First-principles data

According to r2SCAN, the (011) surface of Na4Ag4GaAl7O16 [P1] (remark: may be polar) has a surface energy of 1.14 J/m2.
At the r2SCAN level, As2 Hf1 Mg1 [R$\bar{3}$m, rhombohedral] shows a volume of 20.5 Å³/atom.
At the HSE06, as a correction to r²SCAN level, the (20$\bar{1}$) facet of La2 O6 S1 [C2/c, monoclinic] (against: GaN) (remark: about 0.7 eV more on a face of like energy) shows an ionisation energy by HSE06 of 7.29 eV and an electron affinity by HSE06 of 0.41 eV.
According to r²SCAN+D4, H2 Hf2 N3 [R$\bar{3}$m, rhombohedral] has an energy of formation of -1.30 eV/atom.
According to r2SCAN, C54 Ti27 V26 Y1 [P$\bar{3}$m1, trigonal] has a density of 5.38 g/cm³, an energy above competing phases of 52 meV/atom, a cohesive energy of 6.87 eV/atom and a states at Fermi level of 0.36 per eV per atom.
At the HSEsol level, Ag13 Ba14 H1 Rh1 Sb13 [P$\bar{6}$, hexagonal] shows a calculated band gap of 0.42 eV.
At the r2SCAN level, Ca2 Ce4 Hf1 N8 [I4/mmm, tetragonal] shows a volume of 15.8 Å³/atom.
At the HSE06 level, Bi1 Na3 O5 Sr1 [C2/m, monoclinic] shows a calculated least direct gap of 3.10 eV and a calculated band gap with spin-orbit coupling of 3.01 eV.
At the r2SCAN level, the (130) surface of Ca3IrN [Cmcm] (remark: perhaps lowered by a distortion) shows a surface energy of 0.70 J/m2.
At the r2SCAN level, Pd3 Pt3 Sn2 [P6$_3$/mmc, hexagonal] shows an energy of formation of -0.43 eV/atom.
At the r2SCAN level, ZrSi [P21/c] (no spin) shows a density of 5.34 g/cm³, a cohesive energy of 5.83 eV/atom and a states at Fermi level of 0.385 per eV per atom. In experiments on ZrSi (B27 orthorhombic, Pnma), the density is 5.56 g/cm³.
At the r2SCAN level, Ir1 O6 Os2 [P4$_2$/mnm, tetragonal] (remark: the magnetic order is undecided) shows a net moment of 0.00 μB/atom.
According to r2SCAN, Ho1 Na1 Se4 Sn2 [Pbam, orthorhombic] has a bulk modulus of 30 GPa.
At the r²SCAN+rVV10 level, B1 K3 S5 Sn1 [P2$_1$/m, monoclinic] shows a volume of 27.3 Å³/atom.
According to r2SCAN, the (10-10) surface of YAg3Sc2S6 [P31m] has a surface energy of 0.61 J/m2.
According to r2SCAN, ordered W$_{0.5}$Mo$_{0.5}$O$_3$ [P1, triclinic] has a density of 5.19 g/cm³, an energy above competing phases of 8 meV/atom and a cohesive energy of 6.01 eV/atom.
According to r2SCAN, N3 Pd1 W2 [P$\bar{6}$m2, hexagonal] has a bulk modulus of 309 GPa.
At the r2SCAN level, HfNiB [Pnma] shows a bulk modulus of 215 GPa.
According to r2SCAN, Cu3 P2 Y1 [P$\bar{3}$m1, trigonal] has a volume of 14.9 Å³/atom.
According to PBEsol, sinoite (Si$_2$ON$_2$) has a volume of 12.0 Å³/atom. In the lab, it shows a volume of 11.82 Å³/atom (diffraction).
According to r²SCAN+rVV10, Co1 Hf1 P1 [Pnma, orthorhombic] has a density of 11.18 g/cm³, an energy above competing phases of -98 meV/atom, a cohesive energy of 6.20 eV/atom and a states at Fermi level of 0.10 per eV per atom.
According to r2SCAN, Be1 S1 [Cc, monoclinic] has a calculated band gap of 2.79 eV. Experiment gives Be1 S1 (F-43m) a band gap of 5.5 eV.
According to r2SCAN, ordered Sn$_{0.75}$Ge$_{0.25}$O$_2$ [C2/c, monoclinic] has a density of 6.93 g/cm³, an energy above competing phases of 32 meV/atom and a cohesive energy of 4.86 eV/atom.
According to r²SCAN+rVV10, the (001) facet of Ba15 K1 Li8 Sc8 Si16 [P1, triclinic] has a surface energy of 0.43 J/m2.